crystal & space group & case & functional & result & measured \\
\hline
LaIr$_{3}$ & R-3m, no. 166 & - & optB86b-vdW & magnetic moment 0.00 μB per atom & - \\
rock-salt VN & Fm-3m & - & DFT (LDA) & lattice constant a 4.042 Å & a = 4.133 Å (293 K, diffraction) \\
orthorhombic EuF$_{3}$ & - & - & optB88-vdW & magnetic moment 1.50 μB per atom & - \\
BaZnF$_{4}$ & Cmc2$_{1}$, no. 36 & - & HSEsol & electronic permittivity 2.35 & - \\
szomolnokite (FeSO$_{4}$·H$_{2}$O) & C2/c, no. 15 & - & MS2 & bulk modulus 49 GPa & bulk modulus 45 GPa (high-pressure diffraction) \\
TmNi2B2C & I4/mmm & - & PBE0 & volume 10.4 Å³ per atom & - \\
scheelite-type CaMoO4 & I41/a & - & DFT-PBEsol & electronic permittivity 4.08 & - \\
CsAg$_{5}$Te$_{3}$ & P4$_{2}$/mnm, no. 136 & on the r2SCAN+rVV10 structure & HISS & computed least direct gap 0.70 eV & - \\